NiSi (Pmmn, no. 59), +1.2% axial strain in the [010] direction
functional: r2SCAN
remark: without LO-TO splitting
top optical phonon: 421 cm-1
experimental value: NiSi (Pnma): highest zone-centre phonon 398 cm⁻¹ (film, Raman scattering at room temperature)

Hg2Sr (P6/mmm, no. 191)
functional: PBEsol
elastic constant C33: 34.06 GPa
elastic constant C44: 13.83 GPa
Poisson's ratio (Hill average): 0.312
longitudinal speed of sound in a polycrystal: 2.461 km/s
transverse speed of sound in a polycrystal: 1.287 km/s
elastic Debye temperature: 141.4 K

simple cubic Bi (Pm-3m)
functional: LDA
density of states within about 0.2 eV of the Fermi level: 0.518 states/eV per atom
mean Fermi velocity: 17.63 10⁵ m/s

GaScY2N4 (R-3m, no. 166)
functional: r2SCAN
theoretical band gap: 0.99 eV

HgCdS2 (P3m1, no. 156), -0.75% isotropic strain within the (0001) plane
functional: Stillinger-Weber (force field)
lowest optical phonon at the zone centre (negative if imaginary): 74.58 cm⁻¹

hieratite (K2SiF6)
functional: PBE+D3
volume: 15.0 Å³/atom
experimental value: volume 14.99 Å³/atom (diffraction)

GaSbP6 (R3m, no. 160), +2% isotropic strain within the (0001) plane
functional: PET-OMAD-S (machine-learned potential)
volume: 19.1 Å³/atom

In2Ga2SSe3, sheet, +0.75% biaxial strain in its plane
functional: PBEsol
remark: doubtful
hole mass (harmonic mean over directions): 2.925 m_e

HfTiO4 (P4/mmm)
functional: PBEsol
volume: 9.9 Å³/atom

SiO2 (P1)
functional: PBE
remark: doubtful
hole mass (harmonic mean over directions): 4.591 m_e

SnRuSr2O6 (C2/m, no. 12), +1% axial strain in the [001] direction
functional: PBE
longest distance from Sn to its first shell of neighbours: 2.102 Å
mean transverse strain: -0.326 %

PdPtS4, ultrathin sheet
functional: r2SCAN
electron affinity: 5.24 eV